Within r2SCAN, beta-Li3TaO4 (space group C2/c) (remark: doubtful: the cell isn't fully relaxed) is found to have an electron effective mass of 1.61 m₀. Ta3Rh5 (space group Cmmm, No. 65) (-2.4% biaxial strain in the (010) plane) was studied in PET-OMat-S (machine-learned potential), where its total energy per atom referenced to zero strain equals 20.13 meV/atom and its average of the two in-plane principal stresses (tension taken as positive) equals -9.071 GPa. Within TM, Li2NiBr5 (space group Cm) is found to have a calculated band gap of 0.39 eV. Within PBEsol, KGaTe2 (space group I-42d) is found to have an average volume per atom of 35.1 Å³/atom. MnPt2Al4 (space group R-3m, No. 166) was studied in SevenNet-0 (machine-learned potential), where its average volume per atom equals 15.3 Å³/atom. PdO2F2 (space group P-1, No. 2) (+1.6% biaxial strain in the (100) plane) was studied in r²SCAN+D3(BJ), where its total energy per atom referenced to zero strain equals 1.672 meV/atom and its average of the two in-plane principal stresses (tension taken as positive) equals 1.634 GPa. Within MACE-MPA-0 (machine-learned potential), Nb2AgCo3 (space group R-3m) is found to have a Hill shear modulus of 54.08 GPa, a Hill-averaged Young's modulus of 147.6 GPa, an elastic modulus C11 of 321.1 GPa, an elastic modulus C12 of 182.2 GPa, an elastic modulus C13 of 141.1 GPa and an elastic modulus C33 of 180.3 GPa. Within r2SCAN, TiPd2 (space group I4/mmm, No. 139) (+3% uniaxial strain along [100], other dimensions held) is found to have a calculated band gap of 0.00 eV. NbFe3 (space group Pm-3m) (on the lattice of VFe3) was studied in MS-B86bl, where its density of states within about 0.2 eV of the Fermi energy equals 0.591 states/eV per atom, its Fermi-surface average of vF equals 4.573 10⁵ m/s, its DOS spin polarization near EF equals -39.07 % and its largest single-site spin moment (m_max) equals 0.966 μ_B. Within PBEsol+U, TlIrCrO6 (space group P312) (remark: doubtful) is found to have a density of states within about 0.2 eV of the Fermi energy of 0.636 states/eV per atom, a DOS spin polarization near EF of -14.24 % and a largest single-site spin moment (m_max) of 2.549 μ_B. GaB4As3PSb (space group P1, No. 1) was studied in PBE0, where its calculated band gap equals 2.18 eV. When V3Ge (Pm-3n) is measured, the formation enthalpy is -141.2 kJ/mol (cubic, 298 K). A15 V3Ge (space group Pm-3n) was studied in r2SCAN, where its heat of formation equals -0.38 eV/atom. Within GFN1-xTB (tight binding), In6N5As (space group P31m, No. 157) (-1.6% uniaxial strain along [11-20]) is found to have an average volume per atom of 18.3 Å³/atom. CrPt5P (space group P4/mmm) (spins alternating (001) planes) was studied in r2SCAN, where its net magnetic moment μ equals 0.00 Bohr magnetons per atom. Experiment gives C8H5ClN4 (P-1) a volume of 11.48 Å³/atom (187 K, diffraction). C8H5ClN4 (space group P-1) was studied in rVV10 (remark: doubtful: the cell isn't fully relaxed), where its average volume per atom equals 11.0 Å³/atom. Within MACE-MPA-0 (machine-learned potential), KRb2Ag3O6 (space group C2/m, No. 12) (C2/m order with 67% unlike pairs) is found to have a Hill shear modulus of 16.14 GPa, a Hill-averaged Young's modulus of 42.58 GPa, a max. Γ phonon freq. (computed cell) of 476.5 cm-1, a total-energy difference E − E(ordered P2/m) of 0.123 meV/atom, a Poisson's ratio (Hill) of 0.319 and an isotropic aggregate VP of 3.537 km s⁻¹.